Computed values

When C₆Si₅Sn (P3m1) is calculated with GLLB-SC, the calculated band-gap energy is 1.68 eV.
We ran PBE0@PBE on MgO₈W₂Zn (P2) (+2% (001) biaxial strain) and found that its calculated band-gap energy is 5.53 eV.
When Sr3Fe2O5Br2 (I4/mmm) (+2.25% uniaxial strain along [001]) is calculated with DFT (LDA), the calculated band-gap energy is 0.00 eV.
We ran PBE0 on Ge₂S₃Sn (P3m1) (remark: doubtful: the step to a band edge, which was taken from another method's bands, may not hold here) and found that its calculated band-gap energy is 0.51 eV.
When cubic antiperovskite Ca₃OSn (strained +4.5% in shear between [001] and [110]) is calculated with AM05, the calculated band-gap energy is 0.00 eV.
We ran GW (G0W0 from PBE) on S₄SnTi (P3̄m1) (-0.8% (0001) biaxial strain) and found that its calculated band-gap energy is 1.13 eV.
We ran hybrid DFT (HSE06) on OZn (P4/mmm) (+2.4% (001) biaxial strain) (remark: doubtful: the step to a band edge, which was taken from another method's bands, may not hold here) and found that its calculated band-gap energy is 1.05 eV. When unstrained OZn (P63mc) is measured, the band gap is 3.4 eV (0 K).
When rutile-type O₂Si is calculated with DFT (PBEsol), the calculated band-gap energy is 5.13 eV. In the lab, it shows an optical gap of 8.75 eV (single crystal, 290 K, optical absorption threshold).
We ran DFT (PBE) on Ag₃In₃Ni₄ (P2/m) ((100) biaxial strain, ε_∥ = +2.25%, ε_⊥ = 0) and found that its calculated band-gap energy is 0.00 eV.
We ran WC on a sheet of AuInSe2 and found that its calculated band-gap energy is 0.00 eV.
When FeLa₂LiO₆ (R3̄) (+2.4% (0001) biaxial strain) is calculated with hybrid DFT (HSE06) (remark: doubtful: the step to a band edge, which was taken from another method's bands, may not hold here), the calculated band-gap energy is 2.43 eV.
When NiPd3Ge4 (Pm) (+1.2% biaxial strain in the (001) plane) is calculated with DFT (PBEsol), the calculated band-gap energy is 0.00 eV.